| crystal | symmetry | case | method | volume per atom [A^3/atom] | expt. |
|---|---|---|---|---|---|
| stannite copper cadmium germanium selenide | No. 121 | -3.6% biaxial strain in the (001) plane | DFT-PBEsol | 22 | - |
| monoclinic InGa₂AlAs₂P₂ | No. 3 | - | vdW-DF3-opt1 | 23 | - |
| monoclinic SnSi₄Ge₂C | No. 8 | - | HISS | 19 | - |
| triclinic seleninyl difluoride | No. 1 | at 2 GPa | DFT (LDA) | 13 | SeOF2 (Pca21) at ambient pressure: volume 16.44 Å³/atom (diffraction) |
| orthorhombic Cu₂SnS₂Se | No. 36 | - | DFT-r2SCAN | 21 | - |
| tetragonal RhCu₂Ga | No. 123 | +2% uniaxial strain along [110] | OFR2 | 13 | - |
| hexagonal dinickel germanide | No. 194 | -1% biaxial strain in the (0001) plane | DFT-PBEsol | 11 | - |
| Al5As2Sb3 | R-3m | -3% biaxial strain in the (11-20) plane | r²SCAN-L | 21 | - |